- Ti6BSi2 (P-62m), biaxially strained by -0.8% in the (0001) plane: DFT (r2SCAN) average volume per atom 14.4 Å3/atom [observed: unstrained Ti6BSi2 (P-62m): volume = 14.86 Å³/atom (diffraction)]
- LaMnAu2 (P4/mmm): PET-OMat-S (machine-learned potential) average volume per atom 21.4 Å3/atom